DFT results

compound & space group & experiment & method & remark & result \\
\hline
La-Au-Al compound La$_{2}$Au$_{12}$Al$_{7}$ & #174 & - & r2SCAN & - & average Bader volume per La atom 21.5 Å³; average Bader volume per Au atom 24.9 Å³; average Bader volume per Al atom 7.4 Å³ \\
La-Co-Al compound LaCo$_{4}$Al & #65 & - & r2SCAN & - & V$_{zz}$(La) 11.1 ×10²¹ V/m²; La-site field-gradient asymmetry parameter 0.97; magnitude of the La quadrupole coupling constant 55.1 MHz; highest La NQR frequency 10.6 MHz; V$_{zz}$(Al) -1.94 ×10²¹ V/m²; Al-site field-gradient asymmetry parameter 0.56 \\
Ag3PtF8 & C222 & - & r2SCAN & elastically unstable & C$_{44}$ 4.4 GPa; C$_{55}$ 6.0 GPa; C$_{66}$ -1.5 GPa \\
yttrium scandium gallium oxide (Y$_{2}$ScGaO) & #123 & - & r2SCAN & - & DOS at the Fermi level 0.69 per eV per atom \\
calcium carbonate & #62 & quadrupole coupling = 0.25 MHz (for Ca, give or take 0.05, for ⁴³Ca, by solid-state nuclear magnetic resonance, on powdered pearl and coral) & r2SCAN & - & V$_{zz}$(Ca) 2.81 ×10²¹ V/m²; Ca-site field-gradient asymmetry parameter 0.67; magnitude of the Ca quadrupole coupling constant 2.77 MHz; highest Ca NQR frequency 0.565 MHz; V$_{zz}$(C) 3.24 ×10²¹ V/m²; C-site field-gradient asymmetry parameter 0.08 \\
palladium bismuth arsenide (Pd$_{8}$BiAs$_{2}$) & #2 & - & r2SCAN & - & magnitude of the As quadrupole coupling constant 37.8 MHz; highest As NQR frequency 19.0 MHz \\
Rh-Cu-Ga compound RhCuGa$_{6}$ & #65 & - & r2SCAN & - & reflectance at 450 nm 60 %; reflectance at 550 nm 58 %; reflectance at 633 nm 66 %; reflectance at 650 nm 67 % \\
Ca-Mg-Zn compound Ca$_{2}$MgZn$_{3}$ & #194 & - & r2SCAN & - & V/N 21.5 Å^3/atom \\
C$_{14}$H$_{18}$Cl$_{2}$N$_{2}$Pd & #2 & - & r²SCAN+rVV10 & - & C$_{11}$ 27.6 GPa; C$_{12}$ 10.6 GPa; C$_{13}$ 12.3 GPa; C$_{22}$ 11.5 GPa; C$_{23}$ 8.5 GPa; C$_{33}$ 20.3 GPa \\
AgSb$_{5}$O$_{13}$ & #63 & - & r²SCAN + spin-orbit coupling & - & valence-band spin splitting 0.00 meV; coefficient α of the SOC-induced valence-band spin splitting 0.00 eV Å; CB spin splitting 0.00 meV; spin-splitting parameter α of the conduction band 0.00 eV Å \\
RbCO2F & P21/m & - & r²SCAN + spin-orbit coupling & - & valence-band spin splitting 0.00 meV; coefficient α of the SOC-induced valence-band spin splitting 0.00 eV Å; CB spin splitting 0.00 meV; spin-splitting parameter α of the conduction band 0.00 eV Å \\
LaFeSi2 & Cmcm & - & r2SCAN & - & plasma energy 1.67 eV; v$_{F}$,rms 2.32 ×10⁵ m/s; interconnect figure of merit ρλ 44.9 ×10⁻¹⁶ Ω m²; smallest principal plasma frequency 1.57 eV; highest plasma frequency ω$_{p}$ in any direction 1.83 eV; resistivity–mean free path product along the best axis 38.7 ×10⁻¹⁶ Ω m² \\
X2-erbium monosilicate & - & - & r2SCAN & - & Er 5d orbital occupancy per atom 1.2; barycentre of the filled part of the Er 5d band referenced to the valence band edge E$_{v}$ -2.47 eV; Si 3p orbital occupancy per atom 0.9; barycentre of the filled part of the Si 3p band referenced to the valence band edge E$_{v}$ -3.88 eV; O 2p orbital occupancy per atom 5.0; barycentre of the filled part of the O 2p band referenced to the valence band edge E$_{v}$ -2.05 eV \\
strontium calcium iron oxide (SrCaFe$_{2}$O$_{5}$) & #33 & - & r²SCAN+U & - & Fe 3d orbital occupancy per atom 5.7; barycentre of the filled part of the Fe 3d band referenced to the valence band edge E$_{v}$ -5.78 eV; O 2p orbital occupancy per atom 5.3; barycentre of the filled part of the O 2p band referenced to the valence band edge E$_{v}$ -2.85 eV \\
cesium erbium scandium telluride (Cs$_{3}$ErSc$_{2}$Te$_{6}$) & #12 & - & r²SCAN+rVV10 & - & ⟨q$_{Bader}$⟩(Cs) 0.75 e; ⟨q$_{Bader}$⟩(Er) 1.80 e; ⟨q$_{Bader}$⟩(Sc) 1.73 e; ⟨q$_{Bader}$⟩(Te) -1.25 e \\
silver chromium diselenide & #166 & - & r²SCAN shifted to the HSE06 gap & - & refractive index at 589 nm (E ⊥ c) 3.63; c-axis refractive index at 589 nm 4.05 \\
BiBa$_{2}$SbO$_{6}$ & #201 & - & r2SCAN & - & ⟨q$_{Bader}$⟩(Ba) 1.60 e; ⟨q$_{Bader}$⟩(Bi) 2.01 e; ⟨q$_{Bader}$⟩(Sb) 3.01 e; ⟨q$_{Bader}$⟩(O) -1.37 e \\
Fe-Al compound FeAl$_{6}$ & #63 & - & r2SCAN & - & V$_{zz}$(Fe) 2.12 ×10²¹ V/m²; Fe-site field-gradient asymmetry parameter 0.10 \\
La4Pt2O & I4/mmm & - & r2SCAN & - & perceptual lightness L* 74; CIELAB a* (+ red, − green) -4; yellowness (b*) 18; CIE 1976 a,b chroma 19 \\
C$_{18}$H$_{17}$N$_{3}$O & #11 & - & r²SCAN+rVV10 & - & calculated direct band gap 3.23 eV \\
Sc-Ni-Ag compound ScNi$_{2}$Ag & #123 & - & r2SCAN & - & bare Drude plasma energy 2.82 eV; minimum principal-axis bare plasma energy ħω_p,min 2.20 eV; lowest bulk plasmon energy 11.72 eV; plasmonic figure of merit −ε′/ε″ at 633 nm 0.06; solar absorptance of an opaque sample 38 %; visible transmittance T$_{vis}$ at a film thickness of 10 nm 15 % \\
Ca-Ni compound Ca$_{2}$Ni$_{3}$ & #64 & - & r2SCAN & - & Ni–Ni nearest-neighbor distance 2.38 Å; closest Ca–Ni contact distance 2.90 Å \\
Sc-Rh-Ga compound Sc$_{2}$Rh$_{5}$Ga & #55 & - & r2SCAN & - & mean imaginary dielectric constant ε₂ due to interband transitions at wavelengths of 800 to 2500 nm 50 \\
C$_{32}$H$_{34}$N$_{4}$O$_{6}$ & #2 & - & r²SCAN + spin-orbit coupling & - & valence-band spin splitting 0.00 meV; coefficient α of the SOC-induced valence-band spin splitting 0.00 eV Å; CB spin splitting 0.00 meV; spin-splitting parameter α of the conduction band 0.00 eV Å \\
Tl4SnTe3 & I4/mcm & - & r²SCAN+rVV10 & - & V$_{zz}$(Tl) -13.9 ×10²¹ V/m²; Tl-site field-gradient asymmetry parameter 0.34; V$_{zz}$(Sn) -2.50 ×10²¹ V/m²; Sn-site field-gradient asymmetry parameter 0.00 \\
A15 IrCr$_{3}$ & - & - & r2SCAN & - & Cr 3d orbital occupancy per atom 5.1; occupied Cr 3d band centre relative to E$_{F}$ -2.15 eV; Ir 5d orbital occupancy per atom 7.9; occupied Ir 5d band centre relative to E$_{F}$ -3.54 eV \\
InNbF5 & Imma & - & r2SCAN & - & calculated change in band gap per unit volumetric strain 0.94 eV; calculated direct band gap deformation potential ∂E$_{g}$,dir/∂ln V 0.86 eV; d ln M/d ln V 0.00 \\
barium palladium silicide (BaPd$_{3}$Si$_{2}$) & #12 & - & r2SCAN & - & C$_{11}$ 120 GPa; C$_{12}$ 92.7 GPa; C$_{13}$ 85.4 GPa; C$_{22}$ 135 GPa; C$_{23}$ 63.4 GPa; C$_{33}$ 138 GPa \\
VCo2Ni8 & C2/m & - & r2SCAN & - & magnitude of the Co quadrupole coupling constant 26.2 MHz; highest Co NQR frequency 5.30 MHz \\
sodium copper oxide (Na$_{2}$CuO$_{2}$) & #71 & - & r²SCAN + spin-orbit coupling & - & orbital contribution to the Cu magnetic moment with spins oriented along the c axis 0.021 μB; Cu orbital magnetic moment (spin quantization axis along a) 0.021 μB \\
CaNiMnO(PO4)2 & Pnma & - & r²SCAN+U shifted to the HSE06 gap & - & refractive index n$_{a}$ at 589 nm 1.96; refractive index along the b axis at 589 nm 1.94; c-axis refractive index at 589 nm 1.95 \\
La-Cu-Al compound LaCu$_{4}$Al$_{6}$ & #187 & - & r2SCAN & - & ε$_{2}$^inter(3 eV) 18; ε$_{2}$^inter(5 eV) 6.5 \\